Computed values

[PBE0] Sc2Ge2O5 in P-3m1, trigonal: calculated band gap E_g = 2.40 eV
[DFT-PBE] ordered Al0.5Ga0.5N in P3m1, trigonal, -1.5% strain applied along the [1-100] axis: m_e* = 0.23 m_e
[PET-OMat-S (machine-learned potential)] Al4PN3 in P-43m (remark: without LO-TO splitting): highest-frequency Γ mode without LO–TO splitting = 561 cm^-1
[DFT-PBEsol] SiO2 in Ima2, orthorhombic, (001) in-plane biaxial strain of +0.8%: average volume per atom = 18.5 Å^3/atom [experiment: unstrained SiO2 (P3221): volume = 12.56 Å³/atom (diffraction)]
[DFT-PBEsol] MgTc4O8 in R-3m, rhombohedral, in the MgMn4O8 lattice: mean NN distance = 2.024 angstrom, avg. NN distance at the Tc site (6 neighbors) = 2.049 angstrom
[DFT-r2SCAN] Pb2NbRuO6 in P4/mmm: average volume per atom = 12.9 Å^3/atom
[PET-MAD-S 1.6 (machine-learned potential)] WTeMo2O12 in Cm, monoclinic, (001) in-plane biaxial strain of -0.5%: average volume per atom = 13.8 Å^3/atom
[DFT (LDA)] PtCu5 in Cmmm, -2% uniaxial strain along [001]: average DOS within approximately ±0.2 eV of the Fermi level = 0.309 states/eV per atom
[rev-vdW-DF2] BiRuO3 in P4mm, tetragonal: a-axis lattice constant = 4.069 angstrom, c = 3.879 angstrom, crystallographic density D_x = 9.259 g cm⁻³, mean NN distance = 2.073 angstrom
[SevenNet-0 (machine-learned potential)] Ni2Cu in I4/mmm, tetragonal: average volume per atom = 13.3 Å^3/atom
[DFT (LDA)] SnO in Pmn2_1, orthorhombic, (010) in-plane biaxial strain of -3% (remark: without LO-TO splitting): highest-frequency Γ mode without LO–TO splitting = 479 cm^-1
[DFT-r2SCAN] ordered In0.25Ga0.75As in P3m1, trigonal: ΔE_f = -0.40 eV per atom